Calculations on ScZrSn (I4mm) with GGA-PBEsol yield a calculated band-gap energy of 0.00 eV. In experiments on Bi2S3 (orthorhombic, Pnma), the band gap is 1.3 eV. With HSE06+D3, we obtain for bismuth trisulfide (R-3m) a calculated band-gap energy of 1.45 eV. Calculations on GeAsSe (Pnna) (-3% biaxial strain in the (001) plane) with r2SCAN+D3(BJ) yield a calculated band-gap energy of 2.09 eV. With HSEsol, we obtain for Ti2Ru5Ir (Amm2) a calculated band-gap energy of 0.00 eV. With HSE, we obtain for NbCoMo4 (Cmm2) (+2.4% biaxial strain in the (001) plane) a calculated band-gap energy of 0.00 eV. Experiment gives Mo3Ir (Pm-3n) a band gap of 0 eV (a metal, no gap). Calculations on A15 Mo3Ir with HSE yield a calculated band-gap energy of 0.00 eV. Calculations on platinum monoboride (I41/amd) (on the lattice of NiB) with HSE yield a calculated band-gap energy of 0.00 eV. Calculations on Ta2VC3 (P4/nmm) with HSE yield a calculated band-gap energy of 0.00 eV. Calculations on Ca4PbTeSe4 (I4/m) with r2SCAN+rVV10 yield a calculated band-gap energy of 1.81 eV. Measurements on unstrained LuVO4 (I41/amd) find a band gap of 3.87 eV (luminescence excitation spectra). Calculations on zircon-type LuVO4 (I41/amd) (+2.4% biaxial strain in the (001) plane) with DFT-LDA yield a calculated band-gap energy of 2.95 eV. Calculations on NbAg3 (P4/nmm) with HSE yield a calculated band-gap energy of 0.00 eV. Calculations on Cd3SeTe2 (P63mc) with GW (G0W0@r2SCAN) yield a calculated band-gap energy of 1.27 eV. Experimentally, unstrained HfSiO4 (amorphous) has a band gap of 6.0 eV. Calculations on hafnium(IV) silicate (P63mc) (on the lattice of TiSiO4) with HSE yield a calculated band-gap energy of 6.46 eV. Experiment gives unstrained BaBi2O6 (P-31m) an optical gap of 1.93 eV (diffuse reflectance). Calculations on BaBi2O6 (P-31m) (on the lattice of SrBi2O6) with SCAN0 yield a calculated band-gap energy of 3.73 eV. Calculations on 2H-germanium carbide with HSE yield a calculated band-gap energy of 3.25 eV. Calculations on Mg2Zn3CdS2Se4 (P1) (-3% biaxial strain in the (100) plane) with r²SCAN yield a calculated band-gap energy of 2.35 eV. Calculations on RhScBr6 (C2) with N12 yield a calculated band-gap energy of 1.57 eV. Calculations on NbW (Cmmm) with r²SCAN yield a calculated band-gap energy of 0.00 eV. With HSE, we obtain for MnFeB2 (Amm2) (+4.5% biaxial strain in the (001) plane, other dimensions held) a calculated band-gap energy of 0.00 eV. Calculations on LaCoGe (P4/nmm) with HSE yield a calculated band-gap energy of 0.00 eV. Calculations on Cu3Au-type Pt3Cd with HISS yield a calculated band-gap energy of 0.00 eV. Calculations on CaMgGe (P63mc) with HSE yield a calculated band-gap energy of 0.00 eV. Calculations on TiSi2O6 (P-31m) with DFT-LDA yield a calculated band-gap energy of 2.19 eV. Calculations on ordered Sn0.5Ge0.5S2 (P-42c) (on the lattice of SnGeSe4) with HSE yield a calculated band-gap energy of 2.25 eV.